First-principles data

PBE+D3(BJ) run on 3C-carborundum, -1.5% strain applied along the [001] axis finished: cell volume per atom = 10.3 A^3/atom [observed: unstrained SiC (F-43m): volume = 10.35 Å³/atom (diffraction)]
PBE run on rhombohedral WMo3 [R-3m], +2.4% strain applied along the [1-100] axis finished: cell volume per atom = 16.1 A^3/atom
SevenNet-l3i5 (machine-learned potential) run on γ′-Fe4C, -1.5% strain applied along the [111] axis finished: cell volume per atom = 10.7 A^3/atom
r2SCAN run on rhombohedral NbCrCSi [R3m], P = 6 GPa (remark: doubtful) finished: cell volume per atom = 12.5 A^3/atom
r2SCAN run on T-La2CuO4 [I4/mmm], -1% uniaxial strain along [001] finished: cell volume per atom = 13.4 A^3/atom [observed: unstrained La2CuO4 (Cmce): volume = 13.63 Å³/atom (diffraction)]
PBEsol run on orthorhombic CoCu3 [Cmmm], +3% strain applied along the [100] axis finished: cell volume per atom = 11.3 A^3/atom
PBEsol run on cubic MgZrRuZn [F-43m] finished: cell volume per atom = 16.4 A^3/atom
PET-OMat-S (machine-learned potential) run on rhombohedral Ga5PSb4 [R3m] finished: cell volume per atom = 28.1 A^3/atom
MACE-MPA-0 (machine-learned potential) run on monoclinic Ga4Al2Sb2PN3 [Pm], +2.4% strain applied along the [001] axis finished: cell volume per atom = 19.5 A^3/atom
r²SCAN+rVV10 run on Sc2GeSiO7 [Cm], -1.6% biaxial strain in the (001) plane finished: cell volume per atom = 11.7 A^3/atom
Tersoff (force field) run on Ge5Si3 [P3m1] finished: cell volume per atom = 21.6 A^3/atom
PBEsol run on L12 Ni3Mn [Pm-3m] finished: cell volume per atom = 10.8 A^3/atom [observed: volume = 11.60 Å³/atom (diffraction)]